rSCAN run on Ge2Ta (P4/nmm, No. 129) finished: average volume per atom = 16.9 Å³ per atom; vs experiment: Ge2Ta (P6222): volume = 15.79 Å³/atom (diffraction)